Calculated properties

KInO2 in P6_3/mmc, hexagonal by HSE06 -> unit cell dimension a 3.304 Å, c lattice constant 12.24 Å, D_calc 5.333 g cm⁻³, mean nearest-neighbour distance 2.341 Å, shortest interatomic distance d_min 2.217 Å
2H-NbS2, cerium-for-niobium substitution, with 5.56% cerium by r2SCAN+D3(BJ) -> unit cell dimension a 3.367 Å, c lattice constant 11.97 Å, ⟨dNN⟩ (dopant site, 6-fold coordination) 2.670 Å, ΔV_atom/V_atom 2.250 %
InAl4As3Sb2 in C2, Si substituting for Al (next to 2 As and 2 Sb), 1 in 12 by r2SCAN -> unit cell dimension a 13.19 Å, lattice parameter b 5.943 Å, c lattice constant 9.383 Å, ⟨dNN⟩ (dopant site, 4-fold coordination) 2.541 Å, ΔV_atom/V_atom -0.065 %
orthorhombic La2CuO4 by r2SCAN -> unit cell dimension a 5.313 Å, lattice parameter b 13.17 Å, c lattice constant 5.449 Å [experimental value: a = 3.8 Å (on the paper's own axes)]
TlSe-type TlS by r2SCAN -> unit cell dimension a 7.874 Å, c lattice constant 6.898 Å, D_calc 7.343 g cm⁻³, mean nearest-neighbour distance 2.778 Å, shortest interatomic distance d_min 2.574 Å [experimental value: a = 7.77, c = 6.79 Å, density = 7.62 g/cm³ (tetragonal)]
YbZnSn in P6_3mc, hexagonal by r2SCAN -> unit cell dimension a 4.625 Å, c lattice constant 7.371 Å, D_calc 8.688 g cm⁻³, mean nearest-neighbour distance 2.834 Å, shortest interatomic distance d_min 2.747 Å [experimental value: a = 4.647, c = 7.477 Å (X-ray diffraction)]
Zr4AlN3 in P6_3/mmc, hexagonal by r2SCAN -> unit cell dimension a 3.239 Å, c lattice constant 25.03 Å
Ag3Ga2Al6 in R-3m, Pb substituting for Al (next to 9 Al and 3 Ga), 1 in 24 by r2SCAN -> unit cell dimension a 2.950 Å, c lattice constant 73.86 Å, ⟨dNN⟩ (dopant site, 12-fold coordination) 2.990 Å, ΔV_atom/V_atom 2.643 %
ScCrO4 in I4_1/amd, tetragonal, tungsten-for-chromium substitution, 1 of 6 replaced by r2SCAN -> unit cell dimension a 6.782 Å, c lattice constant 6.190 Å, ⟨dNN⟩ (dopant site, 4-fold coordination) 1.761 Å, ΔV_atom/V_atom 2.409 %
ZrTi6Sb6 in P6/mmm, Hf substituting for Ti, 1 in 12 by r2SCAN -> unit cell dimension a 5.703 Å, c lattice constant 9.338 Å, ⟨dNN⟩ (dopant site, 10-fold coordination) 2.890 Å, ΔV_atom/V_atom 1.328 %
Ga8PAs4Sb3 in Cm, monoclinic by r2SCAN -> unit cell dimension a 26.93 Å, lattice parameter b 4.118 Å, c lattice constant 7.124 Å
Ga4BP4Sb in R3m, rhombohedral by r2SCAN -> unit cell dimension a 3.832 Å, c lattice constant 47.40 Å, D_calc 4.425 g cm⁻³, mean nearest-neighbour distance 2.324 Å, shortest interatomic distance d_min 2.273 Å
face-centered cubic Co by r2SCAN -> unit cell dimension a 10.54 Å [experimental value: a = 3.55 Å (β, fcc)]
Mo5Si3 in C2/c, monoclinic, carbon-for-silicon substitution (next to 8 Mo and 2 Si), 1 of 12 replaced by r2SCAN -> unit cell dimension a 10.76 Å, lattice parameter b 9.583 Å, c lattice constant 4.873 Å, ⟨dNN⟩ (dopant site, 10-fold coordination) 2.481 Å, ΔV_atom/V_atom -1.648 %
Ti2V2GaS8 in Imm2, orthorhombic, zirconium-for-titanium substitution, 1 of 4 replaced by PBEsol -> unit cell dimension a 6.781 Å, lattice parameter b 6.977 Å, c lattice constant 9.767 Å, ⟨dNN⟩ (dopant site, 6-fold coordination) 2.533 Å, ΔV_atom/V_atom 2.032 %
La3Pd5Si in C2/m, monoclinic by r2SCAN -> unit cell dimension a 10.72 Å, lattice parameter b 13.20 Å, c lattice constant 7.485 Å
GaB5P6 in Cm, monoclinic by r2SCAN -> unit cell dimension a 17.27 Å, lattice parameter b 3.281 Å, c lattice constant 5.484 Å
Sr2CuSi in R3m, rhombohedral by r2SCAN -> unit cell dimension a 4.213 Å, c lattice constant 24.59 Å, D_calc 3.518 g cm⁻³, mean nearest-neighbour distance 2.824 Å, shortest interatomic distance d_min 2.432 Å
In4Al3As6Sb in Cm, monoclinic, zinc-for-indium substitution (site 1 of 4), 1 of 12 replaced by r2SCAN -> unit cell dimension a 7.301 Å, lattice parameter b 4.214 Å, c lattice constant 24.30 Å, ⟨dNN⟩ (dopant site, 4-fold coordination) 2.473 Å, ΔV_atom/V_atom -1.242 %
PdCu6Zn in P-6m2, Pt substituting for Pd, 1 in 6 by r2SCAN -> unit cell dimension a 5.163 Å, c lattice constant 4.223 Å, ⟨dNN⟩ (dopant site, 12-fold coordination) 2.593 Å, ΔV_atom/V_atom 0.102 %
Rh3PtAl4 in P4/mmm, tetragonal by r2SCAN -> unit cell dimension a 2.937 Å, c lattice constant 12.54 Å, D_calc 9.385 g cm⁻³, mean nearest-neighbour distance 2.591 Å, shortest interatomic distance d_min 2.578 Å
La2ZnO2 in I4/mmm, S substituting for O, 1 in 10 by r2SCAN -> unit cell dimension a 4.216 Å, c lattice constant 12.87 Å, ⟨dNN⟩ (dopant site, 4-fold coordination) 2.684 Å, ΔV_atom/V_atom 4.055 %
Pt5GaAs in P4/mmm, tetragonal by r2SCAN -> unit cell dimension a 3.951 Å, c lattice constant 7.059 Å
Ba2Cu4Zn5 in C2/m, monoclinic, platinum-for-copper substitution (next to 2 Cu and 4 Zn), with 12.5% platinum by r2SCAN -> unit cell dimension a 12.98 Å, lattice parameter b 5.541 Å, c lattice constant 7.963 Å, ⟨dNN⟩ (dopant site, 6-fold coordination) 2.563 Å, ΔV_atom/V_atom 1.760 %